{"compound": "orthorhombic V5Ir intermetallic", "space_group": "Cmmm", "method": "r2SCAN", "cell volume per atom [Å³ per atom]": 13.2}
{"compound": "Mg2CuSi2", "space_group": "P4/mbm", "method": "mBEEF", "cell volume per atom [Å³ per atom]": 16.2}
{"compound": "hexagonal platinum disulphide", "space_group": "P63mc", "lab value": "PtS2 (P-3m1): volume 18.26 Å³/atom (diffraction)", "method": "r2SCAN+D3(BJ)", "cell volume per atom [Å³ per atom]": 19.1}
{"compound": "orthorhombic BaCaHgSb2 (barium calcium mercury antimonide)", "space_group": "Cmc21", "method": "SevenNet-0 (machine-learned potential)", "cell volume per atom [Å³ per atom]": 34.1}